Simulation summary

Crystal  Space group  System  Functional  Remark  Result  experimental value
trigonal Hf$_{2}$N$_{6}$NbVZr$_{2}$  P3m1, trigonal  1 + 1 superlattice  PET-OMat-S (machine-learned potential)  not the ground state  VRH shear modulus G 124.7 GPa; Hill-averaged Young's modulus 319.8 GPa; elastic stiffness coefficient c$_{11}$ 390.9 GPa; elastic stiffness coefficient c$_{12}$ 147.5 GPa; elastic stiffness coefficient c$_{13}$ 188.2 GPa; elastic stiffness coefficient c$_{33}$ 369.0 GPa  -
rhombohedral ordered AlAs$_{0.5}$P$_{0.5}$  R3m, rhombohedral  1 + 1 superlattice  DFT (LDA)  -  bulk modulus B 80 GPa  -
PtNiSiGe  Pm  1 + 1 superlattice  DFT-PBE  -  density of states within about 0.4 eV of the Fermi energy 0.290 states/eV per atom  -
hexagonal MoNbS$_{2}$Se$_{2}$  P$\bar{6}$m2, hexagonal  4 + 4 superlattice  DFT (LDA)  -  density of states within about 0.4 eV of the Fermi energy 0.396 states/eV per atom  -
monoclinic CHfNZr  C2/m, monoclinic  1 + 1 superlattice  DFT-PBEsol  -  mass per unit volume 10.19 g/cm3; average nearest-neighbor distance ⟨d$_{NN}$⟩ 2.280 Å; unit-cell parameter a 10.75 Å; unit-cell edge length b 3.241 Å; unit-cell parameter c 5.618 Å; conventional-cell β 100.0 deg  -
tetragonal As$_{2}$OSr$_{4}$  I4/mmm, tetragonal  -  DFT-r2SCAN  -  ΔH$_{f}$ -1.87 eV/atom  -
hexagonal ordered W$_{0.5}$Mo$_{0.5}$Se$_{2}$  P$\bar{6}$m2, hexagonal  -  r2SCAN+rVV10  doubtful: it includes the strain energy of another functional's geometry  ΔH$_{f}$ -0.67 eV/atom  -
monoclinic GeMgNa$_{2}$O$_{4}$  C2/m, monoclinic  -  DFT-PBEsol  -  mass per unit volume 4.154 g/cm3; average nearest-neighbor distance ⟨d$_{NN}$⟩ 2.046 Å; unit-cell parameter a 10.84 Å; unit-cell edge length b 2.991 Å; unit-cell parameter c 5.184 Å; conventional-cell β 100.1 deg  -
CdCl$_{2}$ (cadmium chloride)  -  sheet, two layers, parallel, Cl over Cd  r2SCAN+D3(BJ)  -  conduction band minimum below the vacuum level 3.89 eV  -
orthorhombic AlAsGaInP$_{2}$  Pmm2, orthorhombic  1 + 1 superlattice  DFT-PBE  -  polycrystalline transverse sound velocity 3.086 km s⁻¹; Debye temperature (elastic) 356.4 K  -
EuCd2SbAs  P3m1  1 + 1 superlattice  DFT-PBE  -  density of states within about 0.4 eV of the Fermi energy 0.567 states/eV per atom; near-E$_{F}$ spin polarization 76.89 %; largest atomic spin magnetic moment 6.601 μB  -
monoclinic Al$_{3}$As$_{2}$Ga$_{3}$Sb$_{4}$  Pm, monoclinic  1 + 1 superlattice  PBE+D3  -  atomic volume 27.6 A^3/atom  -
trigonal Co$_{3}$N$_{2}$Ni$_{3}$  P312, trigonal  2 + 2 superlattice  DFT-PBE  -  density of states within about 0.4 eV of the Fermi energy 0.969 states/eV per atom; near-E$_{F}$ spin polarization -30.78 %; largest atomic spin magnetic moment 0.859 μB  -
monoclinic LaNbO$_{8}$ScTa  Cm, monoclinic  1 + 1 superlattice  SevenNet-l3i5 (machine-learned potential)  -  Debye temperature (elastic) 381.1 K  -
WS$_{2}$ (tungsten disulfide)  -  sheet  SCAN  -  conduction band minimum below the vacuum level 3.95 eV  -
orthorhombic NiPtSi$_{2}$  Pmc2$_{1}$, orthorhombic  -  DFT-PBE  -  theoretical energy band gap 0.00 eV  -
trigonal ordered AgAl$_{0.5}$Ga$_{0.5}$Te$_{2}$  P3m1, trigonal  1 + 1 superlattice  PET-MAD-S 1.6 (machine-learned potential)  -  ΔH$_{f}$ -0.29 eV/atom  -
tetragonal CeLaSSeTa$_{2}$  P4mm, tetragonal  1 + 1 superlattice  DFT-PBE  -  ΔH$_{f}$ -0.69 eV/atom  -
HgMgSe2  P63mc  -  DFT-r2SCAN  -  effective mass of electrons 0.08 m_0  -
orthorhombic B$_{4}$CoFeNi$_{2}$  Pmm2, orthorhombic  2 + 2 superlattice  DFT (LDA)  -  net spin moment 0.08 μB per atom  -
hexagonal close-packed palladium  -  -  RPBE  -  atomic volume 15.8 A^3/atom  Pd (Fm-3m): volume = 14.75 Å³/atom (diffraction)
cubic MnO$_{6}$Sr$_{2}$W  Fm$\bar{3}$m, cubic  -  DFT-PBEsol  -  ΔH$_{f}$ -2.53 eV/atom  -
InSbSe2Te  -  sheet, two layers, turned 180°, Te over Se  RPBE+D3  doubtful  VBM depth below vacuum 5.56 eV  -
orthorhombic K$_{2}$PtSSe  Pmmm, orthorhombic  1 + 1 superlattice  DFT (LDA)  -  average distance between Se and its 2 nearest neighbours 2.442 Å  -